Computed values

Compound & Symmetry & Case & Method & Remark & Result & experimental value \\
\hline
Ti6Ga2P & P-62m & - & DFT-LDA & - & DOS near E$_F$ (about ±0.2 eV) 0.867 states/eV per atom & - \\
4H-SnS$_2$ & - & applied [1$\bar{1}$00]–[11$\bar{2}$0] shear of +1.5% & rVV10 & without LO-TO splitting & ω$_{max}$(Γ) 330 cm-1 & unstrained SnS2 (P-3m1): highest zone-centre phonon 339 cm⁻¹ (single crystal, room-temperature far-infrared reflectivity) \\
ZnCd$_5$STe$_5$ & P3m1 & - & GGA-PBEsol & doubtful: the gap is so narrow that the bands may be inverted & directionally averaged hole effective mass (harmonic mean) 0.149 mₑ & - \\
Sr$_2$CAs$_2$ClBr & Cm & - & HSE06 hybrid DFT & - & lowest zone-centre optic mode frequency (negative when imaginary) 34.02 cm-1 & - \\